Calculated properties

| crystal | symmetry | system | lab value | functional | remark | result |
|---|---|---|---|---|---|---|
| Sb | Im-3m | - | - | WC | doubtful: it includes the strain energy of another functional's geometry | energy relative to the I41/amd structure 84.75 meV/atom |
| AuTl$_{3}$ | Pm-3n, #223 | - | - | DFT-r2SCAN | doubtful | density of states within about 0.2 eV of the Fermi level 0.367 states/eV per atom |
| SnO | Cmc2$_{1}$, #36 | - | volume 19.88 Å³/atom (diffraction) | vdW-DF | - | volume 21 Å³ per atom |
| Ga2Al2PAs3 | P-4m2 | +0.5% biaxial strain in the (001) plane | - | DFT-PBEsol | - | volume 22 Å³ per atom |
| ordered Mg$_{0.5}$Zn$_{0.5}$S$_{0.25}$Te$_{0.75}$ | Pm, #6 | -0.8% (001) biaxial strain | - | HSE06@PBE | - | computed band gap 1.4 eV |
| ordered KTa$_{0.5}$Nb$_{0.5}$O$_{3}$ | Pm, #6 | [001] axis strained uniaxially by +4.5% | - | DFT-PBEsol | - | longest distance from O to its first shell of neighbours 2.321 Å; mean transverse strain -0.951 % |
| InPS$_{4}$ | I-4, #82 | +2% (001) biaxial strain | unstrained InPS4 (I-4): band gap 3.44 eV | PBE0@PBE | - | computed band gap 4.1 eV |
| ordered In$_{0.75}$Sc$_{0.25}$N | P-43m, #215 | - | - | DFT-PBE | doubtful | static dielectric constant 13 |
| ordered Ga$_{0.5}$Sc$_{0.5}$N | R3m, #160 | in the GaAlN$_{2}$ lattice | - | DFT-PBEsol | - | mean distance to the nearest neighbour 1.886 Å; mean distance from the Sc site to its 4 nearest neighbours 1.962 Å |
| YScInN$_{3}$ | P3m1, #156 | [0001] axis strained uniaxially by -3% | - | DFT (LDA) | - | mean electronic relative permittivity 9.385; long-wavelength refractive index (mean over directions) 3.063; birefringence (extraordinary less ordinary index) -0.119 |
| K$_{3}$CuCrO$_{4}$ | Cmcm, #63 | - | - | PBE+U | - | net magnetic moment 0.4 μB per atom |
| rock-salt LaN | Fm-3m, #225 | - | formation enthalpy -72 kcal/mol (298 K) | LAK | - | formation energy -1.5 eV per atom |